First-principles data

monoclinic GeO₈Sn₃ (space group P2/m, No. 10) | PBE+D3 | energy of formation -1.50 eV per atom
ScGaO3 (space group R-3) | GGA-PBE (remark: doubtful: it includes the strain energy of another functional's geometry) | energy of mixing from Ga2O3 and Sc2O3 in the R-3 structure -4.643 meV/atom
orthorhombic AlAs₂Ga₂Sb(010) (space group Imm2, No. 44), 8.3 Å thick film | GGA-PBE | ionization potential 4.66 eV
alpha-cristobalite SiO2 (space group P43212), (001) surface, 7.0 Å film | HSE | calculated band gap 5.23 eV [measured: bulk SiO2 (quartz, P3121): band gap = 9.0 eV (approximate)]
cubic BLi₂Pt₃ (space group P4₃32, No. 212) | LDA | density of states within about 0.4 eV of the Fermi level 0.377 states/eV per atom
tetragonal Ca₂Cl₂CuO₂(100) (space group I4/mmm, No. 139), 9.6 Å thick film | GGA-PBE | density of states within about 0.2 eV of the Fermi level 0.226 states/eV per atom
monoclinic Se₄SnZr (space group P2/m, No. 10) | PBE+D3(BJ) | lattice constant a 5.980 Å | lattice constant b 3.770 Å | lattice constant c 6.710 Å | density 5.776 g/cm³ | mean distance to the nearest neighbour 2.698 Å | β of the conventional cell 92.16 °
Al | GGA-PBE | volume 16.4 Å³ per atom [measured: volume = 16.41 Å³/atom (diffraction)]
trigonal O₂Sn(0001) (space group P3₂21, No. 154), 6.4 Å thick film | SCAN | ionization potential 8.40 eV [measured: O2Sn (P42/mnm): ionisation energy = 7.9 eV (valence band maximum relative to vacuum)]
monoclinic Al₃GaO₆ (space group Pm, No. 6) | HSE06@PBE | calculated band gap 5.10 eV [measured: Al3GaO6 (alloy, R-3c): band gap = 7.88 eV (film, XPS energy-loss onset)]
trigonal Nb₂S₅Se₃W₂ (space group P3m1, No. 156), As_S (site 1 of 5), site fraction 1/15 | r²SCAN (remark: doubtful: it includes the strain energy of another functional's geometry) | substitution energy 2.23 eV
Heusler AlCo₂V, neutral v_V, relative to the pure elements, supercell of 32 atoms | PET-OMat-S (machine-learned potential) | defect formation energy 2.28 eV
orthorhombic Al₂AsGaSb₂(010) (space group Imm2, No. 44), 19.1 Å thick film | rSCAN (remark: doubtful: it includes the strain energy of another functional's geometry) | surface energy 0.66 J/m²
monoclinic NiPd₂PtSi₄ (space group Pm, No. 6) | r²SCAN | density of states within about 0.4 eV of the Fermi level 0.262 states/eV per atom
monoclinic Mg₃SSe₅Zn₃ (space group Cm, No. 8) | GGA-PBE | shortest distance between two atoms 2.414 Å
Sc2InN3 (space group Immm), (010) surface, 6.9 Å film | PET-MAD-S 1.6 (machine-learned potential) | surface energy 1.23 J/m²
Hf2N2O (space group I4/mmm) | GGA-PBEsol | calculated smallest direct gap 2.250 eV
rock-salt SrTe (space group Fm-3m), neutral Sr vacancy, 32-atom cell, Te-rich | PBEsol+D3(BJ) (remark: doubtful: it includes the strain energy of another functional's geometry) | defect formation energy 2.90 eV
trigonal S₄SnZr (space group P3m1, No. 156), Al_Sn, site fraction 1/4 | PBE+D3(BJ) | substitution energy -0.39 eV
anti-CdCl2-type Cs₂O(112̄0) (space group R3̄m, No. 166), 18.6 Å thick film | BLYP | calculated smallest direct gap 0.574 eV [measured: bulk Cs2O (R-3m): smallest direct gap = 2.2 eV (powder, 4.2 K, optical absorption)]
YCuCoP2 (space group I-4m2), (100) surface, 5.8 Å film | GGA-PBE | calculated band gap 0.00 eV
CdP2 (space group Pna21), neutral P vacancy (site 1 of 2), 24-atom cell, Cd-rich | PBEsol+D3(BJ) | defect formation energy 2.30 eV
trigonal Mo₃S₃Se₅W (space group P3m1, No. 156), neutral V_S (site 3 of 3), relative to the pure elements, supercell of 36 atoms | LDA (remark: doubtful: it includes the strain energy of another functional's geometry) | defect formation energy 3.51 eV
Heusler AlFe₂Mn | GGA-PBEsol (remark: not the ground state) | density of states within about 0.4 eV of the Fermi level 0.853 states/eV per atom | spin polarisation near the Fermi level 73.92 % | largest spin moment on one atom 2.113 μB